Calculated properties

Q: What does PET-OMat-S (machine-learned potential) give for MnCoPI in P3m1?
A: The K0 is 37 GPa.

Q: What does MACE-MPA-0 (machine-learned potential) give for MgCuO2 in Amm2?
A: The K0 is 106 GPa.

Q: What does PET-OMat-S (machine-learned potential) give for Hg6STe5 in Cm?
A: The K0 is 34 GPa.

Q: What does SevenNet-0 (machine-learned potential) give for La4InSnSi4 in P4/m (lattice parameters set to La4InSnGe4 values)?
A: The K0 is 52 GPa.

Q: What does DFT-LDA give for bct Si in I4/mmm?
A: The K0 is 88 GPa.
In experiments on Si (Fd-3m), the bulk modulus is 99.2 GPa.

Q: What does DFT (PBE) give for In2AlAs3 in P3m1 (lattice parameters set to In2GaAs3 values)?
A: The K0 is 51 GPa.

Q: What does PET-OMat-S (machine-learned potential) give for V2Se8I in I422?
A: The K0 is 13 GPa.

Q: What does PET-OMat-S (machine-learned potential) give for AgAuSn8 in C222?
A: The K0 is 49 GPa.

Task: estimate the DFT (PBEsol) result for HfSiO4 in F-43m.
Answer: K0 113 GPa

Task: estimate the PET-OMat-S (machine-learned potential) result for RuNiSi2 in Pmc2_1.
Answer: K0 191 GPa

Task: estimate the SevenNet-l3i5 (machine-learned potential) result for Ta2W3C2N3 in Pm.
Answer: K0 352 GPa

Task: estimate the r2SCAN meta-GGA result for KAs2 in Fd-3m.
Answer: K0 47 GPa

Q: What does r2SCAN meta-GGA give for Li2Al in Cmcm?
A: The K0 is 33 GPa.

Task: estimate the EAM (force field) result for Ni5Pd in P-3m1.
Answer: K0 149 GPa

Task: estimate the DFT-LDA result for antifluorite Mg2Ge in Fm-3m.
Answer: K0 56 GPa
As measured, it has a bulk modulus of 54.6 GPa (single crystal, from measured single-crystal elastic constants).

Q: What does r2SCAN meta-GGA give for InAuSb2 in P-4m2?
A: The K0 is 53 GPa.

Task: estimate the DFT (PBEsol) result for PbGa2H2 in P-3m1.
Answer: K0 53 GPa

Q: What does SevenNet-l3i5+D3(BJ) (machine-learned potential) give for In4Te5O in Cm?
A: The K0 is 18 GPa.

Task: estimate the DFT-LDA result for cubic BaZrO3 in Pm-3m (started as Pm-3m).
Answer: K0 175 GPa

Q: What does PET-OMAD-S (machine-learned potential) give for In6Al2N7As in Cm?
A: The K0 is 122 GPa.

Task: estimate the PET-OMat-S (machine-learned potential) result for CaFeO2 in P4/mmm.
Answer: K0 99 GPa

Task: estimate the Stillinger-Weber (force field) result for ordered Hg0.8Zn0.2S in R3m.
Answer: K0 77 GPa

Task: estimate the GFN1-xTB (tight binding) result for Pt7Rh in P4/mmm.
Answer: K0 176 GPa

Q: What does DFT (PBE) give for cubic GeSe?
A: The K0 is 58 GPa.
In the lab, GeSe (Pnma) shows a bulk modulus of 37.9 GPa.